DFT results

Ba$_4$O$_6$Tc (R$\bar{3}$c, rhombohedral) | r²SCAN | largest atomic moment: 1.69 μB | magnetisation: 0.00 T | lead of parallel spins over the best other order: -7 meV per magnetic atom
CuMnSe$_2$ (I$\bar{4}$2d, tetragonal) | r²SCAN | largest atomic moment: 4.06 μB | magnetisation: 0.53 T | size of the spin polarisation at Fermi level: 100 % | lead of parallel spins over the best other order: 81 meV per magnetic atom
Mn$_{12}$NP$_{23}$ (P1, triclinic) | r²SCAN | largest atomic moment: 2.69 μB | magnetisation: 0.00 T
GeIn$_2$Ni$_3$ (P6/mmm, hexagonal) | r²SCAN (remark: the magnetic order is undecided) | largest atomic moment: 0.17 μB | magnetisation: 0.06 T | size of the spin polarisation at Fermi level: 15 % | lead of parallel spins over the best other order: 2 meV per magnetic atom
C$_3$Ni$_{12}$Zn$_4$ (Im$\bar{3}$m, cubic) | r²SCAN | largest atomic moment: 0.28 μB | magnetisation: 0.15 T | size of the spin polarisation at Fermi level: 6 % | lead of parallel spins over the best other order: 8 meV per magnetic atom
O$_{12}$SnV$_6$ (R$\bar{3}$, rhombohedral) | r²SCAN (remark: the magnetic order is undecided) | largest atomic moment: 1.33 μB | magnetisation: 0.61 T | size of the spin polarisation at Fermi level: 100 % | lead of parallel spins over the best other order: 1 meV per magnetic atom
L12 AlFe$_3$ | r²SCAN | largest atomic moment: 2.58 μB | magnetisation: 1.74 T | size of the spin polarisation at Fermi level: 47 % | lead of parallel spins over the best other order: 136 meV per magnetic atom [experimental value: AlFe3 (Fm-3m): saturation magnetisation 1.4 T; AlFe3 (bcc, CsCl superlattice): ordered moment 2.14 μB (for Fe, Fe II site)]
AuMn$_2$Te$_6$ (Pbca, orthorhombic) | r²SCAN | largest atomic moment: 4.30 μB | magnetisation: 0.00 T | size of the spin polarisation at Fermi level: 0.00 % | lead of parallel spins over the best other order: -47 meV per magnetic atom
BaFe$_2$O$_{14}$P$_4$ (P$\bar{1}$, triclinic) | HSE | largest atomic moment: 4.09 μB | magnetisation: 0.00 T | lead of parallel spins over the best other order: -10 meV per magnetic atom
GeMo$_{31}$NO$_{47}$ (P1, triclinic) | r2SCAN+U | largest atomic moment: 1.70 μB
Sb$_2$Tc (Pnnm, orthorhombic) | r²SCAN | largest atomic moment: 0.79 μB | magnetisation: 0.17 T | size of the spin polarisation at Fermi level: 65 % | lead of parallel spins over the best other order: 43 meV per magnetic atom
Ag$_2$BiCu$_4$O$_8$ (P2/c, monoclinic) | r²SCAN | largest atomic moment: 0.57 μB | magnetisation: 0.00 T | size of the spin polarisation at Fermi level: 0.00 % | lead of parallel spins over the best other order: -7 meV per magnetic atom
CrGe2 (I4/mcm) | r²SCAN | largest atomic moment: 2.50 μB | magnetisation: 0.00 T | size of the spin polarisation at Fermi level: 0.00 % | lead of parallel spins over the best other order: -163 meV per magnetic atom
Nb2MoB6 (P6/mmm) | r²SCAN (remark: the magnetic order is undecided) | largest atomic moment: 0.34 μB | magnetisation: 0.00 T | size of the spin polarisation at Fermi level: 0.00 % | lead of parallel spins over the best other order: -3 meV per magnetic atom
Y6GeV5O24 (P-1) | r2SCAN+U (remark: the magnetic order is undecided) | largest atomic moment: 0.16 μB | magnetisation: 0.02 T | lead of parallel spins over the best other order: 0.0 meV per magnetic atom
CoSiV$_6$ (Pm$\bar{3}$, cubic) | r²SCAN | largest atomic moment: 0.78 μB | magnetisation: 0.00 T | size of the spin polarisation at Fermi level: 0.00 % | lead of parallel spins over the best other order: -7 meV per magnetic atom
Cr$_2$CuNa$_2$O$_8$ (P$\bar{1}$, triclinic) | r2SCAN+U+rVV10 | largest atomic moment: 0.67 μB | magnetisation: 0.00 T | lead of parallel spins over the best other order: -11 meV per magnetic atom
AlBMnO$_4$ (Pnma, orthorhombic) | r2SCAN+U | largest atomic moment: 4.21 μB | magnetisation: 0.00 T | lead of parallel spins over the best other order: -13 meV per magnetic atom
Cl$_2$Nd$_3$Zn$_2$ (I4/mmm, tetragonal) | r2SCAN+rVV10 (remark: 4f moments left out; the magnetic order is undecided) | largest atomic moment: 0.05 μB | magnetisation: 0.00 T | size of the spin polarisation at Fermi level: 1 % | lead of parallel spins over the best other order: 1 meV per magnetic atom
AsFeO$_4$ (P$\bar{1}$, triclinic) | r2SCAN+U+rVV10 | largest atomic moment: 3.89 μB | magnetisation: 0.00 T | lead of parallel spins over the best other order: -25 meV per magnetic atom [experimental value: AsFeO4 (P21/c): ordered moment 4.01 μB (for Fe, 4.2 K, time-of-flight neutron powder diffraction)]
Mg5Mn2Fe3H20 (R3) | r²SCAN | largest atomic moment: 3.84 μB | magnetisation: 0.26 T | lead of parallel spins over the best other order: -42 meV per magnetic atom
CuGdHg$_7$S$_8$Se$_8$Zn$_7$ (Cm, monoclinic) | r2SCAN+rVV10 (remark: the magnetic order is undecided) | largest atomic moment: 6.97 μB | magnetisation: 0.11 T | lead of parallel spins over the best other order: -1 meV per magnetic atom
AlCrO$_3$ (R$\bar{3}$, rhombohedral) | HSE | largest atomic moment: 2.43 μB | magnetisation: 0.00 T | lead of parallel spins over the best other order: -78 meV per magnetic atom
CoFe$_2$PdRh (I4mm, tetragonal) | r²SCAN | largest atomic moment: 3.24 μB | magnetisation: 1.68 T | size of the spin polarisation at Fermi level: 54 % | lead of parallel spins over the best other order: 7 meV per magnetic atom